Calculated properties

Y4Fe3C3 (#218)
functional: r2SCAN meta-GGA
atomic volume: 18.8 Å³/atom

TiMo2C3 (P-3m1)
functional: r2SCAN meta-GGA
atomic volume: 10.2 Å³/atom

LiNdO2 (#166)
functional: r2SCAN meta-GGA
atomic volume: 13.7 Å³/atom

Cs7Fe3O8 (#1)
functional: r2SCAN+rVV10
atomic volume: 22.7 Å³/atom

Be7O6F2 (#8)
functional: r2SCAN meta-GGA
atomic volume: 7.6 Å³/atom

Ca5Ni2B3N5 (P4mm)
functional: DFT (PBE)
atomic volume: 13.3 Å³/atom

CoSiF8 (C2/m)
functional: r2SCAN+U
atomic volume: 11.5 Å³/atom

ZrMn6Fe2Sn4 (#191)
functional: r2SCAN meta-GGA
atomic volume: 17.6 Å³/atom

Y2ZnPbBi (#160)
functional: r2SCAN meta-GGA
atomic volume: 27.3 Å³/atom

Ba4Gd4Th12As19 (R3m)
functional: r2SCAN+rVV10
atomic volume: 28.8 Å³/atom

Li4Cu4O5 (#107)
functional: r2SCAN meta-GGA
atomic volume: 10.4 Å³/atom

WReB4 (#51)
functional: r2SCAN meta-GGA
atomic volume: 9.3 Å³/atom

NiGaSi (#139)
functional: r2SCAN meta-GGA
atomic volume: 13.7 Å³/atom

NaCrTi2O6 (#65)
functional: r2SCAN+U
atomic volume: 11.0 Å³/atom

elpasolite Rb2KInF6
functional: PBE0
atomic volume: 19.5 Å³/atom
expt.: volume 18.78 Å³/atom (298 K, diffraction)

NOI (Pmc21)
functional: r2SCAN+D4
atomic volume: 35.4 Å³/atom